Simulation summary

According to PET-OMAD-S (machine-learned potential), Ga3NP2 in P3m1 (remark: without LO-TO splitting) has a highest-frequency Γ mode without LO–TO splitting of 557 cm^-1. At the DFT-PBEsol level, AuCu2 in Fd-3m (remark: without LO-TO splitting) shows a highest-frequency Γ mode without LO–TO splitting of 347 cm^-1. At the DFT-PBEsol level, Au2Sc in I4/mmm, No. 139 (remark: without LO-TO splitting) shows a highest-frequency Γ mode without LO–TO splitting of 220 cm^-1. According to PET-OMat-S (machine-learned potential), InScN2 in R3m, No. 160 (remark: without LO-TO splitting) has a highest-frequency Γ mode without LO–TO splitting of 565 cm^-1. According to DFT-PBEsol, AlWNbC in P6_3mc, No. 186 (remark: without LO-TO splitting) has a highest-frequency Γ mode without LO–TO splitting of 675 cm^-1. Measurements on NaBr (Fm-3m) find a highest zone-centre phonon of 135 cm⁻¹ (film, far-infrared transmission). At the PET-OMAD-S (machine-learned potential) level, rock-salt NaBr (1 GPa) (remark: without LO-TO splitting) shows a highest-frequency Γ mode without LO–TO splitting of 150 cm^-1. At the DFT (r2SCAN) level, Cu3Pt in Pm-3m, No. 221 (+1.2% [001] uniaxial strain) (remark: without LO-TO splitting) shows a highest-frequency Γ mode without LO–TO splitting of 233 cm^-1. According to PET-MAD-S 1.6 (machine-learned potential), AgSb in P-6m2, No. 187 (remark: without LO-TO splitting) has a highest-frequency Γ mode without LO–TO splitting of 127 cm^-1. At the CHGNet 0.3.0 (machine-learned potential) level, cubic ZrN (-1% (001) biaxial strain) (remark: without LO-TO splitting) shows a highest-frequency Γ mode without LO–TO splitting of 277 cm^-1. According to DFT-PBEsol, AlScN2 in R-3m, No. 166 (remark: without LO-TO splitting) has a highest-frequency Γ mode without LO–TO splitting of 680 cm^-1. According to DFT-PBEsol, Ga3InSb4 in P-4m2, No. 115 (remark: without LO-TO splitting) has a highest-frequency Γ mode without LO–TO splitting of 215 cm^-1. At the DFT-PBEsol level, Al2CuRh in Fm-3m, No. 225 (remark: without LO-TO splitting) shows a highest-frequency Γ mode without LO–TO splitting of 312 cm^-1. Measurements on unstrained BaO2 (I4/mmm) find a highest zone-centre phonon of 843 cm⁻¹ (powder, Raman). According to SevenNet-0 (machine-learned potential), tetragonal BaO2 in I4/mmm, No. 139 (-1.2% (001) biaxial strain) (remark: without LO-TO splitting) has a highest-frequency Γ mode without LO–TO splitting of 862 cm^-1. According to SevenNet-0 (machine-learned potential), AlNbC in P4/nmm, No. 129 (remark: without LO-TO splitting) has a highest-frequency Γ mode without LO–TO splitting of 509 cm^-1. According to DFT-PBEsol, CsCl-type LiAg in Pm-3m (+2% biaxial strain in the (110) plane) (remark: without LO-TO splitting) has a highest-frequency Γ mode without LO–TO splitting of 349 cm^-1. At the DFT-PBEsol level, blue gold (In2Au) (remark: without LO-TO splitting) shows a highest-frequency Γ mode without LO–TO splitting of 120 cm^-1. According to DFT (r2SCAN), LiPt in P-6m2 (remark: without LO-TO splitting) has a highest-frequency Γ mode without LO–TO splitting of 431 cm^-1. According to DFT (r2SCAN), PtRhRu2 in P4mm, No. 99 (remark: without LO-TO splitting) has a highest-frequency Γ mode without LO–TO splitting of 221 cm^-1. According to DFT (r2SCAN), Al5Nb3 in P4/mmm, No. 123 (remark: without LO-TO splitting) has a highest-frequency Γ mode without LO–TO splitting of 335 cm^-1. At the PET-OMat-S (machine-learned potential) level, GaYN2 in P3m1, No. 156 (remark: without LO-TO splitting) shows a highest-frequency Γ mode without LO–TO splitting of 601 cm^-1. Experimentally, GaCuO2 (R-3m) has a highest zone-centre phonon of 729 cm⁻¹ (rhombohedral delafossite, Raman spectroscopy). According to DFT-PBEsol, 3R-GaCuO2 (remark: without LO-TO splitting) has a highest-frequency Γ mode without LO–TO splitting of 705 cm^-1. At the DFT-PBEsol level, löllingite (FeAs2) (+3% [100] uniaxial strain) (remark: without LO-TO splitting) shows a highest-frequency Γ mode without LO–TO splitting of 325 cm^-1. According to PET-OMAD-S (machine-learned potential), MoTaW2 in P4/mmm (remark: without LO-TO splitting) has a highest-frequency Γ mode without LO–TO splitting of 228 cm^-1. According to PET-OMAD-S (machine-learned potential), TlSe-type InTlSe2 (remark: without LO-TO splitting) has a highest-frequency Γ mode without LO–TO splitting of 227 cm^-1. At the DFT-PBE level, RhNaO2 in R-3m, No. 166 (at the lattice parameters of CuRhO2) (remark: without LO-TO splitting) shows a highest-frequency Γ mode without LO–TO splitting of 748 cm^-1. At the DFT-PBEsol level, beta-brass (CuZn) in Pm-3m (+2% biaxial strain in the (111) plane) (remark: without LO-TO splitting) shows a highest-frequency Γ mode without LO–TO splitting of 218 cm^-1. According to DFT-PBEsol, WC-type TaN (remark: without LO-TO splitting) has a highest-frequency Γ mode without LO–TO splitting of 554 cm^-1. At the MEAM (force field) level, hexagonal close-packed Y (under biaxial strain of +1.5% in the (0001) plane, other dimensions fixed) (remark: without LO-TO splitting) shows a highest-frequency Γ mode without LO–TO splitting of 133 cm^-1. As measured, LiF (Fm-3m) has a highest zone-centre phonon of 305.2 cm⁻¹. According to DFT-PBEsol, griceite (LiF) (remark: without LO-TO splitting) has a highest-frequency Γ mode without LO–TO splitting of 306 cm^-1. At the DFT (r2SCAN) level, Mo3Ag in P4/mmm, No. 123 (remark: without LO-TO splitting) shows a highest-frequency Γ mode without LO–TO splitting of 259 cm^-1. Measurements on Li2O (Fm-3m) find a highest zone-centre phonon of 520 cm⁻¹ (antifluorite, powder, Raman spectroscopy). At the DFT-PBEsol level, antifluorite Li2O (remark: without LO-TO splitting) shows a highest-frequency Γ mode without LO–TO splitting of 539 cm^-1. According to DFT-PBEsol, GaPd2Sc in Fm-3m, No. 225 (remark: without LO-TO splitting) has a highest-frequency Γ mode without LO–TO splitting of 238 cm^-1.